C2H3F2NO (P21/c): theory against experiment

Volume. Calculations give 8.89 Å³/atom with r2SCAN+rVV10. Experiment gives 10.11 Å³/atom (diffraction).